Simulation summary

According to r2SCAN+D3(BJ), WMo2VS8 (P3m1) has a lattice constant a of 3.169 Å and a lattice constant c of 24.55 Å. At the r²SCAN level, Rh3Pb (Fmmm) shows a lattice constant a of 5.738 Å, a lattice constant b of 5.739 Å, a lattice constant c of 7.668 Å, a density of 13.57 g/cm³, a mean distance to the nearest neighbour of 2.791 Å and a mean distance from Pb to its 12 nearest neighbours of 2.817 Å. According to r²SCAN, a S-on-P substitution in ordered InP0.25As0.75 (Pm) (1-in-4 replacement) has a lattice constant a of 6.988 Å, a lattice constant b of 4.311 Å, a lattice constant c of 7.461 Å, a mean distance from the doped site to its 4 nearest neighbours of 2.671 Å and a change in volume per atom of 1.205 %. At the r²SCAN level, Mo substituting for V in V4AlSe8 (F-43m) (1 in 8) (remark: doubtful: the cells may be in different spin or electronic states, so their differences needn't come from the stated change) shows a lattice constant a of 10.29 Å and a change in volume per atom of 2.438 %. According to r²SCAN, a N-on-C substitution in Ge6Si3C (I-4m2) (1-in-5 replacement) has a lattice constant a of 3.821 Å, a lattice constant c of 26.91 Å, a mean distance from the doped site to its 4 nearest neighbours of 2.222 Å and a change in volume per atom of 0.213 %. At the r²SCAN level, a Cr-on-Ti substitution in corundum-type titanium(III) oxide (with 25% chromium) shows a lattice constant a of 5.065 Å and a change in volume per atom of -1.369 %. At the r²SCAN level, a Cd-on-Ga substitution in ScCu9Ga2 (C2/m) (1-in-6 replacement) shows a lattice constant a of 8.420 Å, a lattice constant b of 4.863 Å, a lattice constant c of 8.348 Å, a mean distance from the doped site to its 16 nearest neighbours of 2.923 Å and a change in volume per atom of 0.868 %. At the r²SCAN level, V substituting for Mo in Ba2CoMoO6 (Fm-3m) (1 in 4) shows a lattice constant a of 8.020 Å, a mean distance from the doped site to its 6 nearest neighbours of 1.929 Å and a change in volume per atom of -1.369 %. According to r²SCAN, MgHf3N (Cmcm) has a lattice constant a of 3.266 Å, a lattice constant b of 11.83 Å and a lattice constant c of 9.186 Å. At the r²SCAN level, a Li-on-Cu substitution (site 6 of 7) in Pt5Cu7 (P3m1) (with 14.3% lithium) shows a lattice constant a of 2.683 Å, a lattice constant c of 25.70 Å, a mean distance from the doped site to its 12 nearest neighbours of 2.665 Å and a change in volume per atom of 0.140 %. At the r²SCAN level, HfTiInAl (P4mm) shows a lattice constant a of 2.972 Å and a lattice constant c of 8.488 Å. According to r²SCAN, a Nb-on-Mo substitution (site 2 of 2) in Mo2AlC (R3m) (1-in-14 replacement) has a lattice constant a of 3.016 Å, a lattice constant c of 20.28 Å, a mean distance from the doped site to its 3 nearest neighbours of 2.149 Å and a change in volume per atom of 0.690 %. According to r²SCAN, a Na-on-Li substitution in ferroelectric lithium tantalate (R3c) (1-in-8 replacement) has a lattice constant a of 5.192 Å, a lattice constant c of 13.78 Å, a mean distance from the doped site to its 6 nearest neighbours of 2.305 Å and a change in volume per atom of 2.042 %. At the r²SCAN level, a Cd-on-Hg substitution in a sheet of mercuric iodide (1-in-8 replacement) shows a lattice constant a of 8.936 Å, a height between the outermost atoms of 6.634 Å, a mean distance from the doped site to its 4 nearest neighbours of 2.813 Å and a change in area per atom of -0.052 %. At the r²SCAN level, MgCd2Hg2Te5 (Cm) shows a lattice constant a of 15.34 Å, a lattice constant b of 4.638 Å and a lattice constant c of 11.33 Å. According to r²SCAN, Mo substituting for P in monazite-type BiPO4 (P21/c) (1 in 4) has a lattice constant a of 6.620 Å, a lattice constant b of 7.316 Å, a lattice constant c of 7.954 Å, a mean distance from the doped site to its 4 nearest neighbours of 1.851 Å and a change in volume per atom of 6.326 %. At the PBEsol level, MnFe2Co (P-6m2) shows a lattice constant a of 2.440 Å, a lattice constant c of 7.764 Å, a density of 9.358 g/cm³, a mean distance to the nearest neighbour of 2.388 Å and a shortest distance between two atoms of 2.378 Å. According to r²SCAN, SrH2O2 (Pnma) has a lattice constant a of 9.834 Å, a lattice constant b of 3.916 Å and a lattice constant c of 6.040 Å. At the r²SCAN level, Sb substituting for Pd (site 2 of 2) in TiAl3-type Pd3In (I4/mmm) (1 in 24) shows a lattice constant a of 4.057 Å, a lattice constant c of 7.900 Å, a mean distance from the doped site to its 12 nearest neighbours of 2.875 Å and a change in volume per atom of 1.722 %. At the r²SCAN level, V substituting for W in WCr (Pm-3m) (6.25% V) shows a lattice constant a of 3.005 Å, a mean distance from the doped site to its 8 nearest neighbours of 2.588 Å and a change in volume per atom of -0.589 %. At the r²SCAN level, a Si-on-Sn substitution (5-fold site) in Ba2Pd4AuSn3 (P-4m2) (with 16.7% silicon) shows a lattice constant a of 4.722 Å, a lattice constant c of 10.53 Å, a mean distance from the doped site to its 5 nearest neighbours of 2.395 Å and a change in volume per atom of -2.681 %. According to r²SCAN, Pb5HgTe6 (C2/m) has a lattice constant a of 7.920 Å, a lattice constant b of 13.70 Å, a lattice constant c of 7.944 Å, a density of 8.186 g/cm³, a mean distance to the nearest neighbour of 3.181 Å and a β of the conventional cell of 109.6 °. According to r²SCAN, a Ba-on-Ca substitution in CaBi2O6 (P-31m) (1-in-6 replacement) has a lattice constant a of 5.554 Å, a lattice constant c of 5.125 Å, a mean distance from the doped site to its 6 nearest neighbours of 2.601 Å and a change in volume per atom of 3.233 %. At the r²SCAN level, a Bi-on-Te substitution (site 5 of 7) in MgCd5HgTe7 (P1) (1-in-14 replacement) shows a lattice constant a of 4.587 Å, a lattice constant b of 10.44 Å, a lattice constant c of 11.40 Å, a mean distance from the doped site to its 4 nearest neighbours of 2.856 Å and a change in volume per atom of 0.373 %. At the r²SCAN level, a Co-on-Pd substitution (4-fold site) in YPd3Al2 (P6_3/mmc) (1-in-24 replacement) shows a lattice constant a of 4.317 Å, a lattice constant c of 12.68 Å, a mean distance from the doped site to its 4 nearest neighbours of 2.464 Å and a change in volume per atom of -0.679 %. At the r2SCAN+rVV10 level, Cl substituting for Se (site 2 of 3) in Ge4SSe3 (Pc) (1 in 12) shows a lattice constant a of 5.784 Å, a lattice constant b of 11.00 Å, a lattice constant c of 5.771 Å, a mean distance from the doped site to its 3 nearest neighbours of 2.780 Å and a change in volume per atom of -1.944 %. At the r²SCAN level, InGa2P2Sb (Imm2) shows a lattice constant a of 4.088 Å, a lattice constant b of 4.127 Å, a lattice constant c of 17.57 Å, a density of 4.908 g/cm³, a mean distance to the nearest neighbour of 2.470 Å and a shortest distance between two atoms of 2.413 Å. At the PBEsol level, a film, in (100) orientation, of WRh2Co (~8 Å thick ({0001} of the parent hexagonal lattice)) shows a lattice constant a of 5.332 Å, a lattice constant b of 9.232 Å, a mean distance to the nearest neighbour of 2.509 Å and a height between the outermost atoms of 6.453 Å. At the r²SCAN level, keithconnite (Pd20Te7) shows a lattice constant a of 11.93 Å and a lattice constant c of 11.31 Å. Measurements on Pd20Te7 (R-3) find a = 11.45, c = 11.4 Å (keithconnite, trigonal). At the r2SCAN+rVV10 level, a Na-on-Sn substitution in SnSb2Te4 (R-3m) (1-in-4 replacement) shows a lattice constant a of 4.314 Å, a lattice constant c of 41.65 Å, a mean distance from the doped site to its 6 nearest neighbours of 3.118 Å and a change in volume per atom of -1.868 %. At the r²SCAN level, Cs2Hg3Ge2S8 (P-1) shows a lattice constant a of 6.635 Å, a lattice constant b of 7.934 Å, a lattice constant c of 9.334 Å, a density of 4.804 g/cm³, a mean distance to the nearest neighbour of 2.440 Å and a shortest distance between two atoms of 2.210 Å. Experimentally, it has a = 7.808, b = 9.164, c = 6.612 Å (on the paper's own axes). At the r²SCAN level, Pd7SnSb2 (I4/mmm) shows a lattice constant a of 4.026 Å and a lattice constant c of 22.13 Å.